Computed values

| compound | space group | observed | method | result |
|---|---|---|---|---|
| potassium thallium manganese bromide K3TlMn2Br9 | P-3m1 | - | r²SCAN+U+rVV10 | average Bader volume of K 25.4 Å³; average Bader volume of Tl 23.7 Å³; average Bader volume of Mn 11.7 Å³; average Bader volume of Br 39.5 Å³ |
| Na8As2Se | C2/m | - | r²SCAN+rVV10 | volume per atom 24.1 Å^3/atom |
| Na2CoGeO4 | Pmn2_1 | - | r²SCAN+U | formation energy from the elements -1.81 eV per atom |
| Sr-Ga-Sn compound Sr2GaSn2 | C2/m | - | DFT (r2SCAN) | Ga 4s orbital occupancy per atom 1.3; Ga 4s-band center vs. E_F (occupied states) -6.69 eV; Ga 4p orbital occupancy per atom 2.3; Ga 4p-band center vs. E_F (occupied states) -3.29 eV; Sn 5s orbital occupancy per atom 1.5; Sn 5s-band center vs. E_F (occupied states) -7.32 eV |
| Pd(BF4)2 | C2/m | - | r²SCAN+rVV10 | energy above the ground-state hull 7 meV atom⁻¹; cohesive energy (E_coh) 4.77 eV per atom; density ρ 3.67 g/cm3 |
| Sc-Rh-Pd-Au compound Sc4RhPd2Au | R-3m | - | DFT (r2SCAN) | volume per atom 17.9 Å^3/atom |
| copper manganese sulfide CuMnS2 | I-42d | - | DFT (r2SCAN) | theoretical total gap width in the non-metallic spin channel 1.76 eV |
| lithium lead plutonium selenide Li2PbPuSe4 | P2/m | - | DFT (r2SCAN) | formation energy from the elements -1.29 eV per atom |
| CsFeUN3 | P21/m | - | DFT (r2SCAN) | magnitude of m_s(Fe) with SOC 2.78 Bohr magnetons |
| scandium cobalt antimonide ScCoSb | P-62m | - | DFT (r2SCAN) | magnitude of e²qQ/h at the Co site 10.6 MHz; highest NQR transition frequency for Co 2.27 MHz |
| V-Al-Sn compound V4AlSn | Cmmm | - | DFT (r2SCAN) | σ_abs/V for a small spherical nanoparticle in water at λ = 400–700 nm 8.5 μm²/μm³; σ_abs/V for a small spherical nanoparticle in water at λ = 700–1350 nm 2.5 μm²/μm³ |
| C13H8BrNOS | P2_1 | - | r²SCAN+rVV10 | dE_g/dP -69.3 meV/GPa; theoretical slope of E_g versus the natural logarithm of volume 0.74 eV; theoretical dE_g^dir/d ln V 1.07 eV; B 10.7 GPa |
| Sr-Ru-Sn compound SrRu2Sn3 | Cmcm | - | DFT (r2SCAN) | DOS(E_F) (with SOC) 0.55 per eV per atom |
| K3ReCl2F6 | C2/m | - | DFT (r2SCAN) | magnetic moment at the Re site 0.91 Bohr magnetons |
| RhSeCl | P3m1 | RhSeCl (P63mc): band gap 1.4 eV (powder, 295 K, transmission EELS onset) | hybrid DFT (HSE06) | theoretical smallest valence-to-conduction band separation at the same k-point 2.50 eV; theoretical band gap including spin-orbit coupling 2.15 eV |
| cesium erbium plutonium sulfide Cs3Er2PuS6 | C2/m | - | r²SCAN+rVV10 | electron effective mass m_n* (density of states) 6.0 m_e; effective conduction band density of states (300 K) 3.7e+20 per cm³; E(next same-spin CB) − E(lowest CB) 0.03 eV; energy separation to the opposite-spin conduction band minimum 0.24 eV; valence-band density-of-states effective mass 13 m_e; effective density of states at the valence band edge at room temperature 1.1e+21 per cm³ |